First-principles data

formula	symmetry	case	method	remark	result	measured
HgZn2SeTe2	P3m1	external pressure of 4 GPa	DFT (PBEsol)	-	volume change -6.720 %	-
briartite (Cu2FeGeS4)	-	under uniaxial strain of -0.8% in the [001] direction	DFT (PBE)	not the ground state	mean atomic volume 18.7 Å³ per atom	unstrained Cu2FeGeS4 (I-42m): volume 18.63 Å³/atom (diffraction)
ScAgZr2O6	I-42m	-	DFT (PBEsol)	-	cell parameter a 5.470 Å; c-axis lattice parameter 8.303 Å; theoretical density 5.765 g/cm^3; average nearest-neighbour interatomic distance 2.147 Å	-
LaIr3Si2	P6/mmm	-3% biaxial strain in the (0001) plane, other dimensions held	DFT (PBE)	doubtful	DOS near E_F (about ±0.2 eV) 0.333 states/eV per atom	-